{"formula": "ZnAlMn₂", "sg": "P4/mmm", "xc": "DFT-r2SCAN", "longitudinal sound velocity vl (polycrystalline) [km s⁻¹]": 5.396, "vt (polycrystal) [km s⁻¹]": 3.270, "elastic Debye temperature θD [K]": 450.3}
{"formula": "W₃TiS₄Se₄", "sg": "P3m1", "xc": "r2SCAN+D3(BJ)", "E_form [eV atom⁻¹]": -0.9}
{"formula": "La2Ag3Au", "sg": "Pmm2", "xc": "DFT-PBEsol", "cell volume per atom [Å³/atom]": 23}
{"formula": "Al₃Ga₃ScN₇", "sg": "Cm", "case": "under uniaxial strain of -3% in the [010] direction", "xc": "DFT-PBEsol", "mh* (harmonic average over directions) [m₀]": 0.953, "total energy per atom referenced to zero strain [meV per atom]": 9.268, "tension-positive uniaxial stress [GPa]": -8.756}
{"formula": "ZnMnZr₂", "sg": "P4/mmm", "xc": "PET-OMat-S (machine-learned potential)", "remark": "without LO-TO splitting", "highest phonon wavenumber at q = 0 (without LO–TO splitting) [cm-1]": 251}
{"formula": "β-cristobalite silicon dioxide", "sg": "I-42d", "case": "biaxially strained by -1.2% in the (100) plane", "xc": "DFT-HSE06", "calculated lowest direct bandgap [eV]": 7.706, "total energy per atom referenced to zero strain [meV per atom]": 1.745, "mean in-plane normal stress in the tension-positive convention [GPa]": -1.204, "measured": "unstrained SiO2 (P42/mnm): optical gap = 8.75 eV (single crystal, 290 K, optical absorption threshold)"}
{"formula": "Pd₂FeZr", "sg": "I4/mmm", "xc": "r2SCAN-L", "E_form [eV atom⁻¹]": -0.4}
{"formula": "MoTa₂O₈", "sg": "Cmm2", "xc": "PBEsol+U", "cell volume per atom [Å³/atom]": 14}
{"formula": "Ni₅PtFeMn", "sg": "Amm2", "xc": "DFT-r2SCAN", "E_form [eV atom⁻¹]": -0.2}
{"formula": "BiMoF₆", "sg": "R-3", "xc": "DFT-r2SCAN", "cell volume per atom [Å³/atom]": 16}
{"formula": "YAlGeO5", "sg": "Pbam", "case": "+3.38% shear strain between [100] and [001]", "xc": "DFT-HSE06", "calculated VBM–CBM gap [eV]": 5.9}
{"formula": "bismuth sulfide bromide (BiSBr)", "sg": "P3m1", "xc": "TASK", "calculated VBM–CBM gap [eV]": 2.7, "measured": "BiSBr (Pnma): optical gap = 1.96 eV (optical absorption)"}
{"formula": "HfCo₂NiO₆", "sg": "R3", "case": "under biaxial strain of +2.4% in the (0001) plane, other dimensions fixed", "xc": "PBEsol+U", "remark": "doubtful: the cells may be in different spin or electronic states, so their differences needn't come from the stated change", "magnetic moment per atom [Bohr magnetons per atom]": 0.4}
{"formula": "Ga₂Mn₅Ge", "sg": "I-4m2", "case": "biaxially strained by -1% in the (001) plane", "xc": "DFT-r2SCAN", "remark": "not the ground state", "cell volume per atom [Å³/atom]": 14}
{"formula": "ZrTiCo2", "sg": "Fm-3m", "case": "-2.4% biaxial strain in the (111) plane, other dimensions held", "xc": "DFT-r2SCAN", "remark": "doubtful", "total energy per atom referenced to zero strain [meV per atom]": 19.31}
{"formula": "Zn2Cd2SSeTe2", "sg": "Amm2", "case": "-2.4% biaxial strain in the (001) plane, other dimensions held", "xc": "PBEsol+D3(BJ)", "mh* (harmonic average over directions) [m₀]": 0.196}